How well do first-principles methods describe Ba2IrO4 (I4/mmm)?

### Lattice constant c
| source | value | notes |
|---|---|---|
| experiment | 13.333 Å | K2NiF4-type layered perovskite, tetragonal |
| DFT-LDA | 13.06 Å | calculated |
| DFT (PBEsol) | 13.19 Å | calculated |
| r2SCAN meta-GGA | 13.35 Å | calculated |

### Lattice constant a
| source | value | notes |
|---|---|---|
| experiment | 4.03 Å | K2NiF4-type layered perovskite, tetragonal |
| r2SCAN meta-GGA | 4.011 Å | calculated |
| DFT (PBEsol) | 3.993 Å | calculated |
| DFT-LDA | 3.946 Å | calculated |